{"formula": "zirconium triselenide (ZrSe3)", "sg": "P2_1/m, No. 11", "case": "nanosheet, number of layers: 1", "xc": "r²SCAN+D3(BJ)", "ionization energy [eV]": 5.6}
{"formula": "stishovite (silicon dioxide)", "sg": "P4_2/mnm, No. 136", "case": "(0 0 1) surface plane, 4.0 Å thick", "xc": "GGA-PBE", "E_vac − E_CBM [eV]": 4.9, "measured": "SiO2 (phase not stated): electron affinity = 0.9 eV"}
{"formula": "Os4Cd3Si3", "sg": "C2/m, No. 12", "case": "neutral cadmium vacancy defect (VCd) (next to 4 Cd and 8 Os), calculated in a cell of 30 atoms", "xc": "GGA-PBEsol", "D(E) averaged from about 0.4 eV below to about 0.4 eV above E_F [states/eV per atom]": 0.656}
{"formula": "TaMoSe2Te2", "sg": "P3m1, No. 156", "case": "neutral selenium vacancy defect (VSe) (next to 3 Mo), pure-element reservoirs, 24-atom supercell", "xc": "r²SCAN+rVV10", "formation energy E_f [eV]": 3.6}
{"formula": "defect chalcopyrite CdAl2S4", "sg": "I-4", "case": "Au substituting for Cd, 1 in 5", "xc": "AM05", "calculated largest energy gap near the Fermi level [eV]": 2.079, "calculated energy gap between occupied and unoccupied states [eV]": 0.086, "measured": "undoped CdAl2S4 (tetragonal, I-4): band gap = 4.2 eV (approximate)"}
{"formula": "K5Sr2Bi3(1 0 0) slab", "sg": "I4/mmm, No. 139", "case": "11.5 Å thick", "xc": "vdW-DF", "surface formation energy [J m-2]": 0.4}
{"formula": "ZnSnAsP", "sg": "Cc, No. 9", "xc": "PBE0", "calculated E_g [eV]": 1.7}
{"formula": "CSi9", "sg": "I-4m2, No. 119", "case": "magnesium incorporated on the silicon sublattice (MgSi) (site 1 of 5), substituted fraction x = 1/45", "xc": "PET-OMAD-S (machine-learned potential)", "ΔE_sub [eV]": 0.3}
{"formula": "TaWMo2S8", "sg": "Cm, No. 8", "case": "nanosheet, number of layers: 1", "xc": "r²SCAN+D3(BJ)", "formation enthalpy [eV per atom]": -1.0}
{"formula": "Li2AgP(0001) slab", "sg": "P6_3/mmc, No. 194", "case": "11.5 Å thick", "xc": "PW91", "work function Φ [eV]": 2.1}
{"formula": "GaAlO3(11-20) slab", "sg": "R3c, No. 161", "case": "7.3 Å thick", "xc": "vdW-DF", "ionization energy [eV]": 7.2}
{"formula": "ZrPCl", "sg": "P3m1, No. 156", "case": "nanosheet, 2 monolayers", "xc": "HSE06@PBE", "remark": "doubtful", "ionization energy [eV]": 5.5}
{"formula": "Tl2Ga2Se3Te", "sg": "P3m1, No. 156", "case": "magnesium incorporated on the thallium sublattice (MgTl) (next to 3 Te and 1 Tl), dopant: Mg, 12.5%", "xc": "PBE+D4", "remark": "doubtful", "total spin moment m_s of the cell [μ_B]": 0.465, "largest local magnetic moment (spin contribution) [μ_B]": 0.064}
{"formula": "NaLiTaNbS6", "sg": "R3, No. 146", "xc": "PET-OMat-S (machine-learned potential)", "remark": "doubtful: the cell and its end members may not have kept one structure", "excess enthalpy over a mechanical mixture of R3 Li2TaNbS6 and R3 Na2TaNbS6 [meV/atom]": 9.286}
{"formula": "Ga3AlP2As2(11-20) slab", "sg": "R3m, No. 160", "case": "5.9 Å thick", "xc": "GGA-PBEsol", "surface formation energy [J m-2]": 0.8}
{"formula": "Sc2Te3", "sg": "R-3m", "case": "sheet, 2 layers", "xc": "PBE+D3(BJ)", "remark": "doubtful: the gap is so narrow that the bands may be inverted", "directionally averaged hole effective mass (harmonic mean) [m₀]": 0.159}
{"formula": "BaSn(1 0 0) slab", "sg": "Cmcm, No. 63", "case": "8.1 Å thick", "xc": "GGA-PBEsol", "work function Φ [eV]": 3.2}
{"formula": "CoNiSi4", "sg": "P4/mmm", "case": "Ga substituting for Co, 1 in 4", "xc": "AM05", "D(E) averaged from about 0.4 eV below to about 0.4 eV above E_F [states/eV per atom]": 0.298}
{"formula": "TaW6Mo", "sg": "R-3m, No. 166", "case": "neutral molybdenum vacancy defect (VMo), pure-element reservoirs, 32-atom supercell", "xc": "PET-OMat-S (machine-learned potential)", "formation energy E_f [eV]": 3.7}
{"formula": "SrZn2P2", "sg": "C2/m", "xc": "GGA-PBEsol", "calculated E_g [eV]": 0.7, "measured": "SrZn2P2 (P-3m1): band gap = 1.7 eV (powder, diffuse reflectance)"}
{"formula": "Ge3SiO8", "sg": "C2/m", "xc": "GGA-PBEsol", "mean bond length at the Ge site for 6-fold coordination [Å]": 1.890}
{"formula": "iron(II) chloride (FeCl2)", "sg": "R-3m, No. 166", "case": "nanosheet, 2 monolayers", "xc": "DFT-LDA", "D(E) averaged from about 0.2 eV below to about 0.2 eV above E_F [states/eV per atom]": 0.834, "spin polarization near the Fermi level [%]": -100, "largest local magnetic moment (spin contribution) [μ_B]": 3.482}
{"formula": "BeGeAs2", "sg": "P3m1", "case": "(11-20) surface, 5.7 Å film", "xc": "GGA-PBEsol", "surface formation energy [J m-2]": 0.8}
{"formula": "MnNi3Ti2O8", "sg": "R-3m", "xc": "GGA-PBEsol", "atomic volume [Å³ per atom]": 10}
{"formula": "NiPdSi2(1 0 0) slab", "sg": "P2_1, No. 4", "case": "9.0 Å thick", "xc": "r²SCAN", "D(E) averaged from about 0.2 eV below to about 0.2 eV above E_F [states/eV per atom]": 0.336}
{"formula": "MnFePdNi", "sg": "P4mm", "case": "(110) surface, 7.6 Å film", "xc": "GGA-PBEsol", "surface formation energy [J m-2]": 2.0}
{"formula": "Mg3NiF8", "sg": "P2/m, No. 10", "case": "neutral fluorine vacancy defect (VF) (site 3 of 4), pure-element reservoirs, 24-atom supercell", "xc": "r²SCAN", "remark": "doubtful: it includes the strain energy of another functional's geometry", "formation energy E_f [eV]": 5.5}
{"formula": "HfZrN2", "sg": "P-6m2, No. 187", "case": "neutral hafnium vacancy defect (VHf), pure-element reservoirs, 36-atom supercell", "xc": "optB88-vdW", "remark": "doubtful: it includes the strain energy of another functional's geometry", "formation energy E_f [eV]": 3.9}
{"formula": "K3NaSe2", "sg": "P-4m2, No. 115", "xc": "GGA-PBE", "calculated E_g [eV]": 2.0}
{"formula": "antimony(III) telluride (Sb2Te3)", "sg": "Immm, No. 71", "xc": "GGA-PBEsol", "formation enthalpy [eV per atom]": 0.0, "measured": "Sb2Te3 (R-3m): formation enthalpy = -56.49 kJ/mol (273 K, metal solution calorimetry)"}
{"formula": "Ni2GeSi", "sg": "P2_1/m, No. 11", "case": "neutral antisite nickel on the germanium sublattice (NiGe), calculated in a cell of 32 atoms", "xc": "r²SCAN", "D(E) averaged from about 0.4 eV below to about 0.4 eV above E_F [states/eV per atom]": 0.381}
{"formula": "Ni3Al4", "sg": "R-3m, No. 166", "case": "gold incorporated on the nickel sublattice (AuNi) (next to 3 Al and 9 Ni), dopant: Au, 16.7%", "xc": "r²SCAN", "D(E) averaged from about 0.4 eV below to about 0.4 eV above E_F [states/eV per atom]": 0.477}